First-principles data

formula  space group  case  method  remark  result  observed
Rb2PdF2Cl2  Cmmm  -  HSE06  -  lattice parameter a 8.421 angstrom; length of lattice vector b 10.70 angstrom; unit-cell parameter c 4.028 angstrom  -
monoclinic Sn₃Pb₅SSe₇  Pm  -  r²SCAN  -  lattice parameter a 7.591 angstrom; length of lattice vector b 4.297 angstrom; unit-cell parameter c 14.32 angstrom  -
Sc3Te2Se2  P-1  Ga substituting for Sc (next to 3 Se and 3 Te), 1 in 12  r²SCAN  -  lattice parameter a 3.958 angstrom; length of lattice vector b 6.821 angstrom; unit-cell parameter c 7.107 angstrom; average of the 6 shortest interatomic distances from the doping site 2.900 angstrom; relative change in volume per atom 1.709 %  -
tetragonal NiPtCa₂N  P4/mmm  Pd at the Pt position, substitution level 1/6  r²SCAN  -  lattice parameter a 4.971 angstrom; unit-cell parameter c 3.506 angstrom; average of the 8 shortest interatomic distances from the doping site 3.063 angstrom; relative change in volume per atom 0.198 %  -
Ti4PdS8  C2/m  -  r²SCAN  -  lattice parameter a 11.80 angstrom; length of lattice vector b 6.877 angstrom; unit-cell parameter c 8.288 angstrom  -
monoclinic Sb₃Te₂Se₂  C2/m  S at the Te position, 12.5% S substitution  r²SCAN  doubtful: the cells may differ in a second way, such as a distortion that only some of them made, so their differences needn't come from the stated change  lattice parameter a 14.60 angstrom; length of lattice vector b 4.124 angstrom; unit-cell parameter c 7.433 angstrom; average of the 4 shortest interatomic distances from the doping site 2.903 angstrom; relative change in volume per atom 0.701 %  -
trigonal Cs₃Cl₂Br  P-3m1  -  HSE06  -  lattice parameter a 5.048 angstrom; unit-cell parameter c 12.38 angstrom; ρ 3.339 g cm⁻³; ⟨dNN⟩ 3.554 angstrom; minimum interatomic distance 3.536 angstrom  -
hexagonal Ir₃Ca₅O₁₂  P-62m  Cd at the Ca position (6-fold site), substitution level 1/10  r²SCAN  -  lattice parameter a 9.400 angstrom; unit-cell parameter c 3.207 angstrom; average of the 6 shortest interatomic distances from the doping site 2.406 angstrom; relative change in volume per atom -0.074 %  -
La9In3O2  P-3m1  Ge substituting for In (site 2 of 2), 1 in 6  r²SCAN  -  lattice parameter a 7.192 angstrom; unit-cell parameter c 8.837 angstrom; average of the 12 shortest interatomic distances from the doping site 3.554 angstrom; relative change in volume per atom -1.419 %  -
monoclinic Cr₅CsS₈  C2/m  -  r²SCAN  not the ground state  lattice parameter a 18.09 angstrom; length of lattice vector b 3.515 angstrom; unit-cell parameter c 8.860 angstrom  a = 17.915, b = 3.464, c = 8.732 Å (diffraction, on the paper's own axes)
tetragonal CdO  I4/mcm  Cl at the O position, substitution level 1/16  r²SCAN  -  lattice parameter a 7.718 angstrom; unit-cell parameter c 4.777 angstrom; average of the 5 shortest interatomic distances from the doping site 2.608 angstrom; relative change in volume per atom 3.566 %  -
monoclinic Cu₆Pd₆Ca  C2/m  -  r²SCAN  -  lattice parameter a 9.889 angstrom; length of lattice vector b 8.776 angstrom; unit-cell parameter c 4.919 angstrom  -
monoclinic CoB₂O₄  C2/c  Sb at the Co position, 25% Sb substitution  HSE06  not the ground state  lattice parameter a 9.745 angstrom; length of lattice vector b 5.741 angstrom; unit-cell parameter c 4.434 angstrom; average of the 6 shortest interatomic distances from the doping site 2.284 angstrom; relative change in volume per atom 6.338 %  -
hexagonal NbB₂  -  Y at the Nb position, 12.5% Y substitution  r²SCAN  -  lattice parameter a 3.118 angstrom; unit-cell parameter c 3.387 angstrom; average of the 12 shortest interatomic distances from the doping site 2.511 angstrom; relative change in volume per atom 2.956 %  -
rhombohedral W₂Ba₃O₉  R-3c  Ir at the W position, substitution level 1/4  r²SCAN  -  lattice parameter a 10.13 angstrom; unit-cell parameter c 14.01 angstrom; average of the 3 shortest interatomic distances from the doping site 1.865 angstrom; relative change in volume per atom -0.404 %  -
Sc5Si2Bi  Fmmm  -  r²SCAN  -  lattice parameter a 10.34 angstrom; length of lattice vector b 10.34 angstrom; unit-cell parameter c 12.75 angstrom  -